DFT results

Crystal & Symmetry & Case & Theory & B$_{0}$ [GPa] & observed \\
\hline
GeSSe & P3m1 & - & DFT (LDA) & 43 & - \\
cubic Ga$_{2}$LiRu & Fm$\bar{3}$m & - & DFT-PBEsol & 132 & - \\
AlB2-type zirconium boride & - & - & DFT-PBEsol & 251 & bulk modulus = 215 GPa (AlB2 type) \\
L12 hafnium trialuminide & - & - & DFT (LDA) & 116 & - \\
hexagonal Ga$_{2}$La & P6/mmm & - & DFT (LDA) & 78 & - \\
trigonal AlCNbO & P3m1 & - & DFT-PBEsol & 155 & - \\
CuInS2 & R-3m & - & PET-OMAD-S (machine-learned potential) & 62 & CuInS2 (chalcopyrite, I-42d): bulk modulus = 71.1 GPa \\
rock-salt hafnium(IV) carbide & - & external pressure of 12 GPa & DFT-PBEsol & 303 & HfC (Fm-3m) at ambient pressure: bulk modulus = 241 GPa (298 K) \\
tetragonal Cd$_{2}$STe & P$\bar{4}$m2 & (001) in-plane biaxial strain of +0.75% & DFT-PBEsol & 49 & - \\
cubic Al$_{2}$IrLi & Fm$\bar{3}$m & - & PET-OMAD-S (machine-learned potential) & 131 & - \\
orthorhombic AlAsInP & Pmm2 & (001) in-plane biaxial strain of -1.5% & DFT-PBEsol & 75 & - \\
wurtzite zinc monosulfide & P6$_{3}$mc & (0001) in-plane biaxial strain of +2% & DFT-PBEsol & 70 & unstrained ZnS (P63mc): bulk modulus = 76 GPa (single crystal) \\
rhombohedral MgGeN$_{2}$ (magnesium germanium nitride) & R3m & - & PET-MAD-S 1.6 (machine-learned potential) & 136 & - \\
zinc-blende GeSi & - & (001) in-plane biaxial strain of -1.5% & DFT-PBEsol & 88 & - \\
In2GaAlSb4 & P-42m & - & DFT-PBEsol & 46 & - \\
cubic cobalt diselenide & Pa$\bar{3}$ & - & DFT-PBEsol & 130 & - \\
trigonal MoN$_{3}$TaW & P3m1 & - & SevenNet-0 (machine-learned potential) & 363 & - \\
tetragonal Ru$_{3}$Ta$_{2}$Ti & P4/mmm & - & PET-OMAD-S (machine-learned potential) & 240 & - \\
trigonal CaP$_{2}$Pb$_{2}$ & P$\bar{3}$m1 & - & DFT-PBEsol & 34 & - \\
cubic Al$_{3}$Rh & Pm$\bar{3}$m & - & DFT-r2SCAN & 153 & - \\
rock-salt caesium chloride & - & - & DFT (LDA) & 20 & CsCl (CsCl type, Pm-3m): bulk modulus = 18.2 GPa (300 K, adiabatic) \\
NiCuAl2 & P4/mmm & - & DFT-r2SCAN & 156 & - \\
hexagonal Ga$_{2}$Y & P6/mmm & - & DFT-PBEsol & 81 & - \\
tetragonal AsB$_{3}$N$_{2}$ & I$\bar{4}$m2 & - & DFT-PBEsol & 255 & - \\